Task: estimate the r2SCAN+rVV10 result for As2SO6 [P2_12_12].
Answer: calculated band gap 4.86 eV

Task: estimate the HSE06 result for orthorhombic YLaO3.
Answer: calculated band gap 6.32 eV

Task: estimate the DD-RSH-CAM with spin-orbit coupling result for Mg2ZnO3 [P-3m1].
Answer: calculated band gap 6.70 eV

Task: estimate the HSE06 result for ZnY2BaO5 [Pnma].
Answer: calculated band gap 4.71 eV

Q: What does r2SCAN give for Fe5Pd7 [C2/m]?
A: The calculated band gap is 0.00 eV.

Task: estimate the HSE06 result for Nb2Sr3O7 [Cmcm].
Answer: calculated band gap 0.00 eV

Experiment gives YLaS3 (P21/m) a band gap of 2.0 eV (at an unstated temperature).
Task: estimate the HSE06 result for YLaS3 [P2_1/m].
Answer: calculated band gap 1.54 eV

Q: What does HSE06 give for Sr6Si2O [P21/c]?
A: The calculated band gap is 0.57 eV.

Task: estimate the DD-r2SCANH with spin-orbit coupling result for SbSe2 [C2/m].
Answer: calculated band gap 1.16 eV

Q: What does r2SCAN+rVV10 give for TiCd7Hg8Te8S8 [P1]?
A: The calculated band gap is 0.00 eV.

Task: estimate the HSE06 result for GaMg2CuS4 [I-42m].
Answer: calculated band gap 2.96 eV

Q: What does HSE06 give for Pd2BaS4 [P2_1/m]?
A: The calculated band gap is 1.07 eV.

As measured, Ir2Y (Fd-3m) has a band gap of 0 eV (a metal, no gap).
Task: estimate the PBEsol result for cubic Laves phase Ir2Y.
Answer: calculated band gap 0.00 eV

Q: What does HSE06 give for zircon VGdO4?
A: The calculated band gap is 4.52 eV.

Q: What does HSE06 give for LiSO3F [C2/m]?
A: The calculated band gap is 8.20 eV.

Q: What does HSE06 give for MgGaGeN3 [Cc]?
A: The calculated band gap is 3.78 eV.

Task: estimate the G0W0 with spin-orbit coupling result for Cd2HgMgSe4 [I-42m].
Answer: calculated band gap 1.77 eV

Q: What does r2SCAN give for PtNi8Ca3 [R-3m]?
A: The calculated band gap is 0.00 eV.

Q: What does HSE06 give for SnCd2SiN4 [Pmn2_1]?
A: The calculated band gap is 1.34 eV.

Task: estimate the HSE06 result for Ga5CuSe8 [P-42m].
Answer: calculated band gap 1.53 eV

Q: What does HSE06 give for Bi5CuS8 [C2]?
A: The calculated band gap is 0.78 eV.

Q: What does HSE06 give for AlNaK2As2 [Ibam]?
A: The calculated band gap is 1.85 eV.

Q: What does HSE06 give for Zr5CaBa4O15 [P4/mmm]?
A: The calculated band gap is 4.65 eV.

Task: estimate the evGW0 result for NbTlOBr4 [C2].
Answer: calculated band gap 2.80 eV

Q: What does r2SCAN+rVV10 give for HgPd2Rb2 [R-3m]?
A: The calculated band gap is 0.00 eV.

In experiments on Sr3Al2O6 (Pa-3), the band gap is 6.3 eV.
Task: estimate the DD-RSH-CAM with spin-orbit coupling result for Sr3Al2O6 [C2/c].
Answer: calculated band gap 6.81 eV

Q: What does HSE06 give for CrMgO4 [I4_1/a]?
A: The calculated band gap is 2.73 eV.

Q: What does G0W0 with spin-orbit coupling give for KSbClF3 [Pbca]?
A: The calculated band gap is 7.39 eV.

Q: What does HSE06 give for Cd24Zn7TiO32 [Cm]?
A: The calculated band gap is 0.00 eV.

Experimentally, AgLa3GeS7 (P63) has a band gap of 2.5 eV (hexagonal).
Task: estimate the HSE06 result for AgLa3GeS7 [P6_3].
Answer: calculated band gap 2.81 eV

Task: estimate the r2SCANh result for Ti7GeO16 [P1].
Answer: calculated band gap 3.67 eV

Measurements on Ti2O3 (corundum, R-3c) find a band gap of 0.1 eV (earlier experiment).
Task: estimate the GW (G0W0 from r2SCAN) result for Th2S3-type Ti2O3 [Pnma].
Answer: calculated band gap 0.55 eV